At the EAM (force field) level, monoclinic Ti<sub>4</sub>Mo<sub>3</sub> [Cm, no. 8] ((010)-plane biaxial strain: +2%) shows an average volume per atom of 17.0 Å3/atom.
At the hybrid DFT (HSE06) level, Sc2MnAuC [P4/mmm] (remark: not the ground state; doubtful) shows a net spin moment of 0.66 μB/atom.
According to mTASK, rhombohedral BaLaNO [R3m, no. 160] ((0001)-plane biaxial strain: -2.4%) has a computed direct gap E<sub>g</sub>,dir of 2.005 eV.
According to SevenNet-0 (machine-learned potential), Y2Pd6In [P-3m1] has an average volume per atom of 19.4 Å3/atom.
At the HSE06+D3(BJ) level, triclinic C<sub>6</sub>H<sub>12</sub>S<sub>2</sub> [P-1, no. 2] shows an average volume per atom of 10.1 Å3/atom.
At the SevenNet-0 (machine-learned potential) level, orthorhombic CuAgF<sub>2</sub> [Pmma, no. 51] (remark: doubtful: it relaxed to a cell whose proportions differ from the given one's by over 8%) shows a lowest Γ-point phonon frequency excluding acoustic modes (imaginary reported as negative) of -216.2 cm-1.
According to PBEsol+D3(BJ), rhombohedral ordered In<sub>0.2</sub>Ga<sub>0.8</sub>P<sub>0.2</sub>As<sub>0.8</sub> [R3m, no. 160] (remark: doubtful: it includes the strain energy of another functional's geometry) has an enthalpy of formation of -0.24 eV per atom.
At the MS-B86bl level, RhInCu2 [Pmm2] (on the lattice of RhAgCu2) shows a DOS within ~0.2 eV of E<sub>F</sub> of 0.452 states/eV per atom.
At the hybrid DFT (HSE06) level, monoclinic TlCuTiTe<sub>3</sub> [P2<sub>1</sub>/m, no. 11] shows a computed bandgap of 0.62 eV.
At the rVV10 level, NbWMoS6 [P3m1] (+3% uniaxial strain along [11-20], other dimensions held) shows a DOS within ~0.2 eV of E<sub>F</sub> of 0.329 states/eV per atom, an E<sub>strain</sub> of 9.780 meV atom⁻¹ and a stress along the uniaxial loading direction (positive for tension) of 5.322 GPa.
According to SCAN, Cs2SnCl2At2 [I4/mmm] (at 2 GPa) has a m<sub>e</sub>* of 0.25 m_e.
At the DFT (r2SCAN) level, TiAl3-type VPt<sub>3</sub> shows a net spin moment of 0.26 μB/atom. Measurements on it find a saturation moment per atom of 0.025 μB (4.2 K, high-field magnetization to 150 kOe).
At the hybrid DFT (HSE06) level, orthorhombic MoNiAg<sub>2</sub>Al<sub>6</sub> [Amm2, no. 38] (-1% uniaxial deformation along [100]) shows a DOS within ~0.2 eV of E<sub>F</sub> of 0.193 states/eV per atom, an E<sub>strain</sub> of 0.751 meV atom⁻¹ and a stress along the uniaxial loading direction (positive for tension) of -1.456 GPa.
At the SevenNet-0 (machine-learned potential) level, tetragonal Ni<sub>12</sub>MgSi<sub>3</sub> [P4/mmm, no. 123] shows a G<sub>H</sub> of 59.74 GPa, a Hill Young's modulus E<sub>H</sub> of 161.2 GPa, an elastic modulus C<sub>11</sub> of 236.6 GPa, an elastic modulus C<sub>12</sub> of 156.2 GPa, an elastic modulus C<sub>13</sub> of 148.7 GPa and an elastic modulus C<sub>33</sub> of 221.8 GPa.
At the BLYP level, LaPdSi2 [Cmcm] (+2.25% biaxial strain in the (001) plane) shows a DOS within ~0.2 eV of E<sub>F</sub> of 0.438 states/eV per atom.
At the optPBE-vdW level, orthorhombic Ca<sub>2</sub>LaPt<sub>2</sub>PdSn<sub>3</sub> [Amm2, no. 38] shows an enthalpy of formation of -0.94 eV per atom.
According to hybrid DFT (HSE06), monoclinic NiAl<sub>2</sub>S<sub>4</sub> [C2/m, no. 12] (remark: not the ground state; doubtful: it includes the strain energy of another functional's geometry) has an enthalpy of formation of -0.85 eV per atom.
According to DFT (r2SCAN), tetragonal ordered Ga<sub>0.5</sub>Al<sub>0.5</sub>As [P-4m2, no. 115] (+5.4% shear deformation between [100] and [001]) (remark: doubtful) has a m<sub>e</sub>* of 0.19 m_e.
At the evGW0@r2SCAN level, rhombohedral CS<sub>14</sub> [R-3m, no. 166] (P = 2 GPa) shows a computed bandgap of 4.11 eV.
According to DFT (r2SCAN), orthorhombic CuNi<sub>2</sub>AuIn<sub>2</sub> [Cmmm, no. 65] has a unit-cell parameter a of 5.324 Å, a unit-cell edge length b of 8.772 Å, a length of lattice vector c of 4.382 Å, a mass per unit volume of 9.859 g/cm^3, a mean distance to the closest neighbouring atom of 2.587 Å and a distance from gold to the closest atom in its first coordination shell of 2.565 Å.
At the WC level, rhombohedral Ru<sub>2</sub>Ag<sub>2</sub>Co [R3m, no. 160] (↑↑↓) shows a DOS within ~0.4 eV of E<sub>F</sub> of 0.939 states/eV per atom, a spin polarization ratio near the Fermi energy of -6.42 %, a maximum atom-resolved spin moment of 1.649 Bohr magnetons and an energy relative to the state initialized with parallel spins of -1.852 meV per Co atom.
According to r2SCAN+D3(BJ), TaMn2S6 [C2/m] (spins ferromagnetic) has a DOS within ~0.4 eV of E<sub>F</sub> of 0.442 states/eV per atom, a spin polarization ratio near the Fermi energy of -19.57 % and a maximum atom-resolved spin moment of 2.884 Bohr magnetons.
According to DFT (PBEsol), monoclinic Cu<sub>8</sub>Sn<sub>3</sub> [C2/m, no. 12] has a bulk modulus B<sub>0</sub> of 121 GPa.
According to hybrid DFT (HSE06), fluorite calcium fluoride (+1% uniaxial deformation along [111]) has a computed bandgap of 9.33 eV. In experiments on unstrained CaF2 (Fm-3m), the band gap is 12.0 eV.
According to AM05, tetragonal IrRh<sub>2</sub>Pt<sub>12</sub> [I4/m, no. 87] (P = 10 GPa) has a computed bandgap of 0.00 eV.
According to WC, Fe6GaGe [P-6m2] (-3% biaxial strain in the (0001) plane, other dimensions held) has a DOS within ~0.2 eV of E<sub>F</sub> of 0.756 states/eV per atom, a spin polarization ratio near the Fermi energy of 0.46 % and a maximum atom-resolved spin moment of 2.099 Bohr magnetons.
According to DFT-LDA, Ge2SnS2Te [P3m1] has a hole effective mass m<sub>h</sub>* harmonically averaged over directions of 0.471 m_e.
At the rVV10 level, C4H4Cl2 [P-1] (at 6 GPa) shows a hole effective mass m<sub>h</sub>* harmonically averaged over directions of 1.511 m_e.
According to HISS, monoclinic SrAg<sub>2</sub>Te<sub>2</sub> [C2/c, no. 15] has a m<sub>e</sub>* of 0.22 m_e.
At the DFT (PBEsol) level, monoclinic Ru<sub>4</sub>Fe<sub>2</sub>NiAl<sub>7</sub> [C2/m, no. 12] shows a bulk modulus B<sub>0</sub> of 193 GPa.
At the B3PW91 level, orthorhombic K<sub>2</sub>HfHF<sub>5</sub> [Amm2, no. 38] (P = 16 GPa) shows a computed bandgap of 7.43 eV.
At the DFT (r2SCAN) level, monoclinic Mg<sub>3</sub>Al<sub>2</sub>P<sub>4</sub> [C2/c, no. 15] shows an average volume per atom of 19.8 Å3/atom.